Simulation summary

| formula | space group | system | expt. | method | result |
|---|---|---|---|---|---|
| trigonal Ca₂H₂Br | P3̄m1 | - | - | linear response in r²SCAN | electron-phonon mass enhancement parameter λ at the r2SCAN level 0.36 |
| PbBrCl3 | C2/m | - | - | r2SCAN | volumetric mass density 4.35 g/cm3; E_compound − E_competing phases 22 meV atom⁻¹; cohesive energy per atom 2.46 eV/atom |
| KBO2 | R-3c | - | - | the Bethe-Salpeter equation (on r²SCAN's bands) | BSE binding energy of the lowest singlet exciton 1.178 eV; splitting between the lowest singlet and the lowest bright exciton 572 meV; energy of the first non-dark singlet exciton relative to the lowest singlet 572 meV; total oscillator strength f_tot of the first bright exciton 0.60 per nm³; lowest bright exciton oscillator strength for optimally polarised light 0.9 per nm³; exciton singlet–triplet splitting 72.1 meV |
| MgAl2Te4 | R-3m | - | - | r²SCAN+rVV10 | calculated bandgap energy 1.1 eV |
| tetragonal BaNi₂As₂ | I4/mmm | double counting: fixed, kelvin: 600 | - | PBEsol+DMFT at 600 K with a fixed double counting | magnetic-ion contribution to the states at the poorer edge of the DMFT gap (0 if there is no gap or a wide band sets it) 0.0 % |
| PbSi2O6 | C2 | - | - | r2SCAN | volumetric mass density 4.66 g/cm3; E_compound − E_competing phases 144 meV atom⁻¹; cohesive energy per atom 5.44 eV/atom |
| monoclinic Zn₂GaSbN₄ | Pc | temperature: 300 | - | Boltzmann equation in r²SCAN | r2SCAN direction-averaged lattice thermal conductivity κ_L at 300 K 53.5 W m⁻¹ K⁻¹; 300 K lattice thermal conductivity (LTC) in the lowest-κ direction from r2SCAN Boltzmann transport calculations 50.08 W m⁻¹ K⁻¹; lattice thermal conductivity anisotropy ratio κ_max/κ_min at 300 K (BTE, r2SCAN) 1.15; mean fractional phonon linewidth at T = 300 K from r²SCAN Boltzmann transport calculations 0.5 %; r2SCAN BTE coherent share of κ_lat at 300 K 0.0 % |
| tetragonal sodium thioarsenate | P4̄2₁c | - | - | PBEsol | piezoelectric coefficient e_33 along the direction of its maximum 0.58 C m⁻²; hydrostatic piezoelectric coefficient d_h 0.0 pC/N; maximum thickness-extensional electromechanical coupling k_t² 9.7 %; highest e31,f of a substrate-clamped film 0.91 C m⁻² |
| Ag2ScGaF12 | P-1 | - | - | r²SCAN+rVV10 | volumetric mass density 4.51 g/cm3; E_compound − E_competing phases 25 meV atom⁻¹; cohesive energy per atom 3.89 eV/atom |
| SrNiN | P4/mmm | - | - | r2SCAN | formation energy from the elements -0.6 eV/atom |
| tetragonal SrPtH₃ | I4/mcm | - | - | r2SCAN | volume per atom 12 Å³ per atom |
| NiAs-type scandium monotelluride | P6₃/mmc | - | - | PBEsol | phonon-limited electrical resistivity at 300 K in the lowest-resistivity direction 34.92 μΩ cm; ratio of the largest to the smallest principal resistivity 1.60; phonon-limited electrical resistivity at 77 K from the Ziman formula 8.07 μΩ cm; relative temperature coefficient of the electron-phonon resistivity, d(ln ρ)/dT, at 300 K 0.357 % per K; Drude transport lifetime τ_tr at T = 300 K 10.1 fs; PBEsol plasma energy 3.23 eV |
| RbTlH2S2 | Pm | - | - | a calculation of effective masses (r²SCAN on HSE06's structure, without spin-orbit coupling) | m_h* along the lightest direction 0.37 m_e; hole effective mass in the heaviest direction 0.89 m_e; energy separation between the highest and second-highest valence bands at the VBM k-point 1.22 eV; closest approach in energy of the next band to the lowest conduction band in the vicinity of the CBM 1.02 eV; minimum VB1–VB2 splitting over states near the VBM 1.13 eV |
| rhombohedral Ba₂Pt₃O₈ | R3̄m | temperature: 300 | - | Boltzmann equation in PET-MAD, on a structure that the potential relaxed and DFT didn't | wave-like tunneling fraction of κ_L at 300 K from the Boltzmann transport equation with a machine learning potential 3 %; MLIP-BTE ratio of four-phonon to total scattering for heat-conducting modes at T = 300 K 5 %; phonon mean-free-path at a normalised accumulated thermal conductivity of 0.5 at 300 K (Peierls–Boltzmann equation, ML interatomic potential) 39.7 nm |
| tetragonal BaPt₂Bi₂ | I4/mmm | wavelength: 633, thickness: 10 | - | PBEsol | mean absorption cross section per unit volume of a small sphere in water at wavelengths from 400 to 700 nm 20.2 μm² per μm³; mean absorption cross section per unit volume of a small sphere in water at wavelengths from 700 to 1350 nm 5.2 μm² per μm³; avg. imaginary dielectric constant from band-to-band transitions (800–2500 nm) 16.5 |
| orthorhombic BiMg₂O₂(PO₄) | Cmcm | - | - | HSE06 | formation energy from the elements -2.4 eV/atom |
| trigonal BaSn₂S₂ | P3̄m1 | - | - | r2SCAN | volumetric mass density 4.17 g/cm3; E_compound − E_competing phases 71 meV atom⁻¹; cohesive energy per atom 4.03 eV/atom; density of states at the Fermi level 0.02 per eV per atom |
| tetragonal ThPoO₄ | P4/mmm | - | - | r2SCAN | formation energy from the elements -2.6 eV/atom |
| orthorhombic CaPdIn | Pnma | - | - | r²SCAN, from the Fermi surface | average plasma frequency 4.31 eV |
| rhombohedral Sr₃Ge₂C₆H₃ | R3m | - | - | phonons alone in r²SCAN, at 300 K | r2SCAN electron mean free path at 300 K 24.0 nm |
| rhombohedral Bi₂TeS₂ | R3m | start: r²SCAN | - | G₀W₀@r²SCAN | minimum direct gap from r²SCAN-based G₀W₀ 1.38 eV; direct QP gap minus fundamental QP gap (G_0W_0 from r2SCAN) 0.02 eV |
| rhombohedral BaSrNH | R3m | - | - | r²SCAN+rVV10 | volume per atom 21 Å³ per atom |
| ZnGa2As3H3Se | Cmc21 | - | - | the Wannier-Mott model (on r²SCAN's masses and permittivity) | Wannier–Mott exciton Rydberg energy Ry* 0.025 eV; exciton radius in the hydrogenic Wannier-Mott model 40.1 Å |
| rhombohedral V₃Ru₃Si₂ | R32 | - | - | r²SCAN+rVV10 | volumetric mass density 8.30 g/cm3; E_compound − E_competing phases 94 meV atom⁻¹; cohesive energy per atom 6.11 eV/atom; density of states at the Fermi level 0.86 per eV per atom |
| cubic sodium fluoborate | F4̄3m | - | NaBF4 (Cmcm): density = 2.47 g/cm³ (293.15 K) | r2SCAN | volumetric mass density 2.14 g/cm3; cohesive energy per atom 4.83 eV/atom |
| orthorhombic ScZn₁₀Al₂ | Immm | - | - | r²SCAN+rVV10 | plasma frequency maximized over polarization directions 5.75 eV; ħω_p,max − ħω_p,min 1.19 eV |
| hexagonal YGa₂ | P6/mmm | - | - | r2SCAN | flat-surface solar absorptance 50 %; localized surface plasmon resonance quality factor −ε_1/ε_2 at 555 nm 0.00; power reflection coefficient at 555 nm 48 %; luminous transmittance in daylight (10 nm film) 26 %; polarization-dependent reflectance difference (555 nm) 3 points |
| Cs2Po2O5 | Amm2 | - | - | HSE06 with spin-orbit coupling | uniaxial spin fraction at the CB edge (HSE06) 89 %; conduction-band-edge spin splitting calculated with HSE06 163 meV; energy gap E_g from the HSE06 hybrid functional with spin–orbit interaction 2.06 eV; HSE06 VB-edge uniaxial spin fraction 61 %; HSE06 spin splitting at the valence band maximum 176 meV; HSE06 Rashba coefficient α_R at the CBM 1.33 eV Å |
| orthorhombic cadmium(II) chloride | Pnnm | - | CdCl2 (R-3m): volume = 24.94 Å³/atom (diffraction) | r²SCAN+rVV10 | volume per atom 24 Å³ per atom |
| rhombohedral Pb₂Ta₃S₆ | R3m | - | - | LDA | formation energy from the elements -1.0 eV/atom |
| cubic BAs | F-43m | - | band gap = 1.81 eV (cubic) | HSE06 | calculated bandgap energy 1.8 eV |
| Ti2Be3Zn | R-3m | - | - | r2SCAN | volume per atom 12 Å³ per atom |